DFT results

Nb$_{2}$O$_{2}$F$_{3}$ (C2/c), +3% biaxial strain in the (001) plane | PET-MAD-S 1.6 (machine-learned potential) | strain energy: 10.09 meV atom⁻¹ | ⟨σ$_{∥}$⟩ (tension positive): 4.333 GPa
K$_{2}$TeBr$_{6}$ (Fm-3m), at 2 GPa | HSE06@PBE (remark: doubtful: the step to a band edge, which was taken from another method's bands, may not hold here) | computed electronic band gap: 2.01 eV; vs experiment: K2TeBr6 (P21/c) at ambient pressure: optical gap = 2.17 eV (optical)
Ga$_{3}$AlB$_{2}$N$_{6}$ (Cm), at 10 GPa | DFT-r2SCAN | longest Al bond length in the first coordination shell: 1.863 Å | volumetric strain: -3.957 %
double perovskite Ba$_{2}$YTaO$_{6}$ (Fm-3m), +2% uniaxial strain along [110] | DFT-PBE | lowest optical phonon frequency at Γ (imaginary shown as negative): -86.16 cm^-1 | mean electronic dielectric constant ε$_{∞}$: 4.605 | direction-averaged n(0): 2.146
ordered LiCl$_{0.75}$Br$_{0.25}$ (Cmmm), -1% uniaxial strain along [100] | HSE06@PBE | computed electronic band gap: 6.62 eV
Mn4GaAlB4 (C2/m), +0.5% biaxial strain in the (010) plane | DFT-PBE | total magnetic moment per atom: 0.17 μB/atom
NbMoSe3S (P3m1), -1.5% biaxial strain in the (0001) plane | GFN1-xTB (tight binding) | Fermi-level density of states: 0.952 states/eV per atom | strain energy: 3.505 meV atom⁻¹ | ⟨σ$_{∥}$⟩ (tension positive): -2.232 GPa
Y2InN3 (P-3m1) | PET-OMat-S (machine-learned potential) | K$_{0}$: 152 GPa
CdGa$_{2}$Sb$_{2}$ (cadmium gallium antimonide) (Cmmm) | r2SCAN+D3(BJ) | density of states within about 0.2 eV of the Fermi energy: 0.448 states/eV per atom
spinel MgCr$_{2}$O$_{4}$, -0.8% uniaxial strain along [111] | DFT-PBEsol (remark: not the ground state) | electron band mass: 0.99 m₀
KSrZrNbO$_{6}$ (F-43m) | HSE06@PBE | computed electronic band gap: 4.24 eV
Pb3SeTe2 (P-6m2), on the lattice of Ca3SeTe2 | HSE06@PBE | computed electronic band gap: 0.41 eV
GaAlP2 (P-4m2), -2.4% biaxial strain in the (100) plane | DFT-PBEsol | volume per atom: 19.6 A^3/atom
ordered Zr$_{0.5}$Ti$_{0.5}$Se$_{2}$ (I-4m2) | DFT-PBEsol | density of states within about 0.2 eV of the Fermi energy: 0.256 states/eV per atom
SnGe$_{3}$Si$_{2}$N$_{8}$ (Pm), +1.6% uniaxial strain along [010], other dimensions held | HSE06@PBE | computed electronic band gap: 3.49 eV
monoclinic TiO | DFT-PBEsol | heat of formation: -2.68 eV per atom; vs experiment: formation enthalpy = -542.66 kJ/mol, or -2.8121 eV/atom (alpha)
intermetallic MnFePt$_{6}$ (Fm-3m) | DFT-r2SCAN (remark: doubtful) | density of states within about 0.2 eV of the Fermi energy: 0.679 states/eV per atom
PtCoAl2 (P4/mmm) | DFT-PBEsol | elastic stiffness coefficient c$_{12}$: 176.2 GPa | elastic stiffness coefficient c$_{13}$: 165.7 GPa | elastic stiffness coefficient c$_{33}$: 266.1 GPa | elastic stiffness coefficient c$_{44}$: 115.7 GPa | maximum local spin moment: 0.742 μB | polycrystalline Poisson's ratio ν (Hill average): 0.334
ZnSnN2 (R3m) | DFT-PBE | lattice constant a: 3.425 Å | lattice parameter c: 16.63 Å | calculated density: 6.255 g/cm3 | average nearest-neighbor distance ⟨d$_{NN}$⟩: 2.065 Å
ordered In$_{0.25}$Al$_{0.75}$N (Cm), -3% uniaxial strain along [010] | DFT-PBEsol | computed direct band gap: 2.050 eV
LuSbBi (C2) | rSCAN (remark: doubtful: it includes the strain energy of another functional's geometry) | heat of formation: -0.58 eV per atom
ZrBr$_{2}$ (zirconium bromide), two-dimensional crystal | DFT-PBEsol (remark: doubtful) | electron band mass: 0.55 m₀
PbSi$_{2}$N$_{4}$ (I-42d) | SevenNet-0 (machine-learned potential) | heat of formation: -0.29 eV per atom
Ga$_{3}$B$_{2}$N$_{5}$ (I-4m2) | DFT-PBEsol | volume per atom: 8.9 A^3/atom
Sc$_{2}$GaAlO$_{6}$ (scandium gallium aluminum oxide) (R3) | DFT-PBE | heat of formation: -2.93 eV per atom
CdPb3O4, sheet, +1.6% biaxial strain in its plane | HSE06@PBE (remark: doubtful) | ionisation energy: 5.13 eV
Ge, two-dimensional crystal | DFT-r2SCAN (remark: doubtful) | work function φ: 4.60 eV
Cd$_{3}$Hg$_{2}$S$_{3}$Se$_{2}$ (R3m), -1% biaxial strain in the (0001) plane | DFT-PBE | lattice constant a: 4.242 Å | lattice parameter c: 52.93 Å | calculated density: 5.994 g/cm3 | average nearest-neighbor distance ⟨d$_{NN}$⟩: 2.591 Å | shortest S–neighbor distance in the first coordination shell: 2.560 Å | longest S bond length in the first coordination shell: 2.597 Å
ordered Si$_{0.625}$Ge$_{0.375}$ (P-43m), -2.25% uniaxial strain along [110], other dimensions held | DFT-PBEsol (remark: without LO-TO splitting) | top zone-centre optical mode: 482 cm^-1
ordered Sn$_{0.5}$Si$_{0.5}$O$_{2}$ (P-3m1) | DFT-PBE | volume per atom: 22.3 A^3/atom
HfSnS$_{2}$Se$_{2}$, two-dimensional crystal, -2% uniaxial strain in its plane, at right angles to a shortest lattice vector | DFT-HSE06 | computed electronic band gap: 0.54 eV
intermetallic Fe$_{2}$Co$_{2}$PtAu$_{3}$ (P4mm), on the lattice of Fe2Co2PtNi3 | DFT-PBEsol | total magnetic moment per atom: 1.10 μB/atom